{"formula": "ordered Hf0.5Zr0.5O2", "sg": "P-4m2", "case": "(001) plane strained biaxially by +1.5%", "xc": "revPBE", "volume [Å³/atom]": 11.9}
{"formula": "WSeTe", "sg": "P6_3mc", "case": "(0001) plane strained biaxially by -2.25%", "xc": "r2SCAN+D3(BJ)-ATM", "static dielectric constant": 13.6}
{"formula": "GaAlPBi", "sg": "Pmm2", "xc": "HSE06 hybrid DFT", "computed smallest direct gap [eV]": 0.373}
{"formula": "GaPO4", "sg": "I-4", "case": "on the lattice of AlPO4", "xc": "HSE06@PBE", "computed band gap [eV]": 6.71, "measured": "unstrained GaPO4 (P3121): band gap 7.1 eV"}
{"formula": "GeWTe3", "case": "free-standing 2D crystal", "xc": "DFT (PBE)", "electron affinity [eV]": 4.19}
{"formula": "ordered FeSe0.25Te0.75", "sg": "P4mm", "xc": "DFT-LDA", "net magnetic moment [μB/atom]": 1.11}
{"formula": "CdMnSe2", "sg": "Pm", "xc": "AM05", "remark": "doubtful", "hole mass (harmonic mean over directions) [m_e]": 0.386}
{"formula": "ScCu2InO4", "sg": "P2/m", "case": "-4.5% uniaxial strain parallel to [100]", "xc": "DFT (PBEsol)", "longest distance from O to its first shell of neighbours [Å]": 1.828, "mean transverse strain [%]": 1.194}